Computed values

r²SCAN gives TiSe in R-3m a volume of 17.3 Å³/atom. Experiment gives TiSe (P63/mmc) a volume of 17.06 Å³/atom (diffraction).
r²SCAN gives Be$_2$PO$_3$N in P2$_1$/m, No. 11 a magnetic moment of 0.00 μB/atom.
r²SCAN predicts that Cs$_4$CaMg$_2$Br$_4$Cl$_6$ in Cmce, No. 64 has a shear modulus of 8 GPa and a Young's modulus of 20 GPa.
r²SCAN gives CaAl2Si2-type BaMg$_2$As$_2$ in P$\bar{3}$m1, No. 164 a shear modulus of 37 GPa and a Young's modulus of 88 GPa.
r²SCAN gives CaSiN2 in Pna21 a formation energy of -1.43 eV/atom.
phonons alone in r2SCAN, at 300 K gives CaRhIn$_4$ in Pmma, No. 51 a mean free path of electrons at 300 K in r2SCAN, with any correction for spin-orbit coupling of 17.2 nm and a phonon-limited resistivity at 300 K in r2SCAN, with any correction for spin-orbit coupling of 18.29 μΩ cm.
r2SCAN+rVV10 predicts that CuSbS$_2$ (copper antimony disulfide) in C2/c, No. 15 has a formation energy of -0.29 eV/atom. In experiments on CuSbS2 (Pnma), the formation enthalpy is -126.9 kJ/mol (powder, 298 K, EMF with a Cu+ solid electrolyte).
HSE06 gives PbGa$_2$Al$_2$O$_7$ in C2/c, No. 15 a computed least direct gap of 4.91 eV.
r²SCAN predicts that Cd$_2$GeSiP$_4$ in I$\bar{4}$, No. 82 has a formation energy of -0.23 eV/atom.
r2SCAN+rVV10 predicts that LuNbO$_3$ in Ima2, No. 46 (non-spin-polarized) has a volume of 12.2 Å³/atom.
r2SCAN+U predicts that K3NaNi2O4 in C2/m has a density of 2.92 g/cm³ and an energy above competing phases of 42 meV/atom.
Boltzmann equation in r2SCAN predicts that GaAl(BO$_3$)$_2$ in R$\bar{3}$, No. 148 (temperature: 300) has a mean lattice thermal conductivity in r2SCAN at 300 K of 20.9 W/(m K), a lattice thermal conductivity in its worst direction at 300 K by the Boltzmann equation in r2SCAN of 19.52 W/(m K), a ratio of the best direction's lattice thermal conductivity to the worst's at 300 K by the Boltzmann equation in r2SCAN of 1.10, a mean width of the phonons, as a share of their frequency, at 300 K by the Boltzmann equation in r2SCAN of 0.81 % and a share of the lattice thermal conductivity that is tunnelling between modes at 300 K by the Boltzmann equation in r2SCAN of 1.64 %.
PBEsol predicts that a (10$\bar{1}$4) slab of ScHf$_3$Be$_4$Ge$_4$ in P$\bar{3}$m1, No. 164 has a work function of 4.46 eV.
r²SCAN gives SiPo$_2$ in P2$_1$/c, No. 14 a shear modulus of 9 GPa and a Young's modulus of 22 GPa.
HSE06 predicts that spinel Cu$_2$GeO$_4$ in I4$_1$/amd, No. 141 (temperature: 300) has a share of the heat-carrying phonons' scattering that is by four-phonon collisions at 300 K by the Boltzmann equation in HSE06 of 10.0 %, a free path beyond which half of the heat is carried at 300 K by the Boltzmann equation in HSE06 of 58.5 nm and a rise in the lattice thermal conductivity in HSE06 at 300 K with one isotope of each element of 2.3 %.
r2SCAN with independent particles and HSE06's gap gives LaTcO$_5$ in Cmcm, No. 63 a Abbe number of 10.2, a spread of the onset of absorption between polarisations of 0.07 eV, an electronic permittivity by independent particles of 4.57, a limiting solar efficiency of a film 500 nm thick of 3.0 % and an absorption coefficient at 589 nm of 0.00 per μm.
r²SCAN gives a (010) slab of CuVF$_6$ in P$\bar{1}$, No. 2 a surface energy of 0.16 J/m2.
ensemble Monte Carlo (on r2SCAN's valleys corrected by HSE06) gives LiBeP in F-43m a fall of the electrons' velocity between the field of its maximum and twice that field of 15 %, a maximum drift velocity of electrons of 1.90 10⁷ cm/s, a field at which electrons reach 90% of their maximum velocity of 98 kV/cm, an electron mobility along the field by Monte Carlo of 800 cm²/(V s), a mean energy of electrons at 100 kV/cm of 0.122 eV and a mean velocity of electrons over their first 50 nm at 100 kV/cm of 1.64 10⁷ cm/s.
r2SCAN+rVV10 gives a (001) slab of Ag$_3$Au$_2$ in I4/mmm, No. 139 a surface energy of 1.34 J/m2.
Boltzmann equation in r2SCAN+U gives BaCu$_3$O$_4$ in Cmmm, No. 65 (temperature: 300) (remark: without scattering by spins) a mean lattice thermal conductivity at 300 K by the Boltzmann equation in r2SCAN+U of 5.62 W/(m K), a lattice thermal conductivity in r2SCAN+U at 300 K in the worst direction of 2.95 W/(m K) and a ratio of the lattice thermal conductivity in r2SCAN+U at 300 K in the best direction to that in the worst of 2.4.
r²SCAN predicts that CaPr$_2$YZn$_2$ in P4mm, No. 99 has a volume of 28.5 Å³/atom.
r²SCAN predicts that LiSm$_3$SiTe$_3$S$_4$ in P6$_3$, No. 173 (remark: 4f moments left out) has a magnetic moment of 0.00 μB/atom.
HSE06 predicts that SrPt2As2 in P21/c has a computed least direct gap of 1.15 eV and a density of 9.53 g/cm³.
r2SCAN+U gives TiV$_2$O$_7$ in Pna2$_1$, No. 33 a shear modulus of 26 GPa and a Young's modulus of 64 GPa.